Computed values

- La2SeF2Cl2 (R-3m), +1.2% uniaxial strain along [1-100]: r2SCAN+D3(BJ) average volume per atom 23 Å3/atom
- tungsten monoboride (WB) (P21/m): r2SCAN+rVV10 electronic DOS in a window of about ±0.4 eV centered on the Fermi energy 0.362 states/eV per atom
- FrRb3Te2 (P-4m2): HSE06 calculated band-gap energy 2.3 eV
- yttrium orthovanadate (YVO4) (I41/amd): vdW-DF-cx calculated smallest direct gap 2.877 eV [lab value: band gap 3.8 eV (zircon, single crystal, optical absorption and reflectance)]
- In2Al5Sb7 (R3m): MACE-MPA-0 (machine-learned potential) average volume per atom 32 Å3/atom
- YAgSn (F-43m): PBEsol lowest optical-branch frequency at the BZ center (negative for an imaginary mode) 142.3 cm^-1
- Sr2SbCl (R-3m): BEEF-vdW bulk elastic modulus 22 GPa
- Zr3PtSe8 (P-3m1), at 1.5 GPa: rVV10 (remark: without LO-TO splitting) highest-frequency Γ mode without LO–TO splitting 253 cm^-1
- YNi2Ge2 (I4/mmm): AM05 electronic DOS in a window of about ±0.2 eV centered on the Fermi energy 0.661 states/eV per atom
- β-SrCN2 (R-3m): r2SCAN average volume per atom 17 Å3/atom [lab value: volume 17.12 Å³/atom (293 K, diffraction)]
- IrPtNi2Ge2 (P4mm): LDA (remark: doubtful: it includes the strain energy of another functional's geometry) ΔHf -0.3 eV per atom
- Pt5Cd (P4/mmm): PET-OMat-S (machine-learned potential) average volume per atom 16 Å3/atom
- Ge2Sn3 (R3m): r2SCAN lattice parameter a 4.404 Å, c-axis length 53.84 Å, volumetric mass density 5.525 g/cc, avg. NN distance rNN 2.658 Å, smallest first-neighbour distance of tin 2.645 Å, maximum first-shell bond length around tin 2.853 Å
- Ca2Ge3 (C2/m): PET-OMat-S (machine-learned potential) lowest optical-branch frequency at the BZ center (negative for an imaginary mode) -82.44 cm^-1
- Nb2SnS2Se4 (P3m1): r2SCAN+D3(BJ) volumetric mass density 5.646 g/cc, avg. NN distance rNN 2.578 Å, lattice parameter a 3.564 Å, c-axis length 18.30 Å, average of the 6 shortest interatomic distances from the Nb site 2.587 Å
- ScHf2N3 (P-3m1): PBEsol average volume per atom 11 Å3/atom